* Ge2SnS3Se3 (space group P3m1): r²SCAN+rVV10 volumetric mass density 4.898 g/cc, average distance from each atom to its closest neighbor 2.534 Å, a 3.589 Å, c-axis lattice parameter 18.15 Å, average of the 6 shortest interatomic distances from the Ge site 2.532 Å
* Ca2Ga2O5 (space group Ima2, No. 46), ε_biax = -2% in the (001) plane: evGW0@r²SCAN computed electronic band gap 4.90 eV
* CdPbSeTe (space group P4/nmm, No. 129): MS-B86bl computed smallest direct gap 1.144 eV
* LaZn3Al (space group I4mm, No. 107), +1.6% [110] uniaxial strain, lateral dimensions fixed: HLE17 electronic DOS in a window of about ±0.2 eV centered on the Fermi energy 0.673 states/eV per atom
* TiAg (space group P4/mmm, No. 123): SG4 atomic volume 16.3 Å^3/atom; vs experiment: volume = 17.17 Å³/atom (diffraction)
* Mn3FeHg2Al2 (space group Fmmm, No. 69), at the lattice parameters of Mn3FeZn2Al2: AM05 total magnetic moment per atom 1.15 μB per atom
* PbMg2Cl6 (space group P-31m, No. 162), +2.25% shear deformation between [1-100] and [11-20]: DFT-r2SCAN lowest photon energy hν with α ≥ 10 μm⁻¹ 4.812 eV, R at 589 nm 10.02 %, real refractive index (589 nm) 1.926, imaginary refractive index (589 nm) 0.000, real refractive index (193 nm) 1.713, imaginary refractive index (193 nm) 1.310
* Ta9S8 (space group P1, No. 1): DFT-PBEsol atomic volume 17.4 Å^3/atom
* Co2Cu7 (space group P-31m, No. 162): DFT-r2SCAN electronic DOS in a window of about ±0.2 eV centered on the Fermi energy 0.410 states/eV per atom, spin polarisation near the Fermi level -30.59 %, largest single-site spin moment (m_max) 1.845 μ_B
* BaCa3S4 (space group Cmmm), Cmmm order: DFT-r2SCAN atomic volume 25.7 Å^3/atom
* MgAg2GeSe4 (space group I-42m, No. 121): DFT-r2SCAN computed electronic band gap 0.57 eV
* In3Se (space group R-3m): DFT-r2SCAN E_f -0.28 eV atom⁻¹
* MnNbCo4 (space group F-43m): DFT (LDA) (remark: doubtful: it includes the strain energy of another functional's geometry) E_f -0.04 eV atom⁻¹
* La4Al2O (space group I4/mmm, No. 139), at the lattice parameters of La4In2O: MACE-MPA-0 (machine-learned potential) B_0 43 GPa
* TaNb2W4Ti (space group R-3m, No. 166): DFT-PBEsol B_0 240 GPa
* MgFePd6 (space group Cmmm): PBEsol+DMFT maximum PM-phase persistent d-shell moment 2.985 μ_B, largest equal-time local magnetic moment of any d shell 3.087 μ_B
* ordered PbSe0.5S0.5 (space group P4/mmm, No. 123), ε_biax = -0.75% in the (001) plane: DFT-r2SCAN computed electronic band gap 0.50 eV; vs experiment: unstrained PbSe0.5S0.5 (alloy, Fm-3m): band gap = 0.33 eV (300 K)
* C17H10N5O8Se4 (space group P-1, No. 2), at the lattice parameters of C17H10N5O8S4: rVV10 (remark: doubtful) electron effective mass 4.53 m₀
* UNi2P2O10 (space group P-1, No. 2): HISS total magnetic moment per atom 0.00 μB per atom
* Pd2SnS6 (space group C2/m, No. 12): r²SCAN+D3(BJ) volumetric mass density 4.862 g/cc, average distance from each atom to its closest neighbor 2.403 Å, a 12.64 Å, unit-cell parameter b 3.582 Å, c-axis lattice parameter 8.068 Å, lattice angle β of the conventional cell 101.5 °
* Zr6RuRh (space group I4/mmm, No. 139): PET-OMat-S (machine-learned potential) elastic stiffness constant C44 50.01 GPa, polycrystalline Poisson's ratio ν (Hill average) 0.323, isotropic aggregate V_P 4.749 km s⁻¹, transverse sound velocity v_t of the polycrystalline aggregate 2.430 km s⁻¹, Debye temperature Θ_D from the average sound velocity 297.3 K
* barium hexafluorostannate (space group Fm-3m, No. 225), +1.6% (111) biaxial strain, out-of-plane dimension fixed: DFT-PBEsol electron effective mass 0.74 m₀
* ordered CdTe0.75S0.25 (space group Pm-3m, No. 221): PET-OMat-S (machine-learned potential) B_0 49 GPa
* ZnSc2O (space group R-3m): HSE12 electronic DOS in a window of about ±0.2 eV centered on the Fermi energy 0.388 states/eV per atom, average Fermi velocity 5.618 10⁵ m/s, shear modulus (VRH average) 74.28 GPa, VRH Young's modulus 181.7 GPa, elastic stiffness constant C11 212.3 GPa, elastic stiffness constant C12 56.76 GPa